First-principles data

evGW0@r2SCAN run on rhombohedral sodium niobate (R3c) finished: calculated electronic band gap = 4.7 eV; vs experiment: NaNbO3 (Pbcm): band gap 3.78 eV (295 K, spectroscopic ellipsometry)
HISS run on Mo2SSe3 (Pmc2_1), nanosheet, 1 monolayer finished: calculated electronic band gap = 2.1 eV
SG4 run on Ca2Sc2Sb2P (I4/mmm), (100) facet, thickness t = 7.2 Å finished: calculated electronic band gap = 0.0 eV
HSE06 run on Pt8ZnCd5Al2 (Amm2) finished: calculated electronic band gap = 0.0 eV